Simulation summary

r²SCAN+rVV10 gives hexagonal NbN(10-11) grown on monoclinic MnPS3(001) a shortest distance across of 2.39 Å and an interface dipole of -1.15 eV. r²SCAN+rVV10 predicts that hexagonal Hf(10-10) grown on HfO2(001) [Pbca] has a shortest distance across of 2.05 Å and an interface dipole of -0.507 eV. r²SCAN+rVV10 with HSE06 band edges predicts that a film of α-Ta(110) on rhombohedral YOF(0001) (remark: this method failed a lab check: a barrier's change between two metals on one substrate) has an electron barrier of 2.38 eV and a hole barrier of 4.28 eV. r²SCAN+rVV10 predicts that D88 Ti5Si3(10-10) grown on pyrochlore Gd2Ti2O7(110) (remark: this method failed a lab check: work of separation) has a work of separation of 1.95 J/m². r²SCAN+rVV10 predicts that α-Al(111) grown on cubic ZrIr3(111) has a work of separation of 4.94 J/m², a shortest distance across of 2.51 Å and a contact potential of -0.736 eV. r²SCAN+rVV10 gives cubic ScAl3(111) grown on rhombohedral Bi(0001) a work of separation of 0.809 J/m², a shortest distance across of 2.92 Å and a contact potential of 0.213 eV. r²SCAN+rVV10 predicts that F-43m AlP(110) on P-3m1 HfS2(0001) has a work of separation of 0.220 J/m², a shortest distance across of 3.29 Å and an interface dipole of -0.0399 eV. r²SCAN with HSE06 band edges predicts that Co3Ni on amorphous Al2O3 (remark: a learned potential made the glass; doubtful) has a hole barrier of 3.93 eV. r²SCAN+rVV10 with HSE06 band edges gives a film of face-centered cubic Rh(100) on orthorhombic AlGaN2(010) [wurtzite (10-10)] (remark: this method failed a lab check: a barrier's change between two metals on one substrate) an electron barrier of 2.42 eV and a hole barrier of 1.97 eV. r²SCAN predicts that HfSi on CdTe(001) has an interface energy of 0.680 J/m². r²SCAN with HSE06 band edges gives the TaN/CdZnTe2(001) contact (remark: this method failed a lab check: a barrier's change between two contacts on one III–V crystal; this method failed a lab check: a barrier's change between two nitrides or other such compounds on Si or Ge) an electron barrier of 0.630 eV and a hole barrier of 0.847 eV. r²SCAN predicts that an Ir3V gate on a-ZrO2 (remark: a learned potential made the glass) has a work function of the parted electrode of 4.62 eV and a unrelaxed work of separation of 2.45 J/m². r²SCAN gives the (100) surface of Ti5N2 (C2/c) a surface energy of 2.35 J/m2. r²SCAN+rVV10 predicts that body-centered cubic Na(110) grown on cementite-type Cr3C(010), coincidence cell 3 has a work of separation of 1.60 J/m², a shortest distance across of 2.89 Å and a contact potential of -1.82 eV. r²SCAN+rVV10 gives GaAs (gallium monoarsenide) a volume of 22.5 Å³/atom. In the lab, it shows a volume of 22.59 Å³/atom (diffraction). r²SCAN+rVV10 predicts that cubic Ir(111) grown on rutile-type RuO2(101) has a work of separation of 2.57 J/m², a shortest distance across of 1.98 Å and a contact potential of 0.295 eV.